DFT results

KAs [P212121] by r2SCAN+rVV10 -> density 3.10 g/cm³, cohesive energy 2.58 eV/atom
triclinic As2 Hf3 Nb1 Si6 [P-1], (001) face by the study of adsorption in HSE06 (starting from r2SCAN's structures) -> adsorption energy of H by HSE06 -0.09 eV, adsorption energy of OH by HSE06 0.57 eV, adsorption energy of H less that of OH by HSE06 -0.66 eV
orthorhombic ordered MgSe₀.₅S₀.₅ [Pnma], (010) face by r2SCAN -> surface energy 0.54 J/m2
β-Lu₂Si₂O₇ by PBEsol ΔSCF, scaled to measurement -> estimated energy of Ce³⁺'s lowest 4f-5d absorption 3.54 eV
ilmenite-type MnVO₃ [P-1] by r2SCAN -> volume 10.4 Å³/atom
Mg3VS4 [P-3m1] by r2SCAN+rVV10 -> bulk modulus 86 GPa
triclinic Cu1 O6 V2 [P-1] by r2SCAN+U+rVV10 -> density 3.62 g/cm³, energy above competing phases 47 meV/atom
In3AlO6 [Ia-3] by r2SCAN -> energy of formation -2.15 eV/atom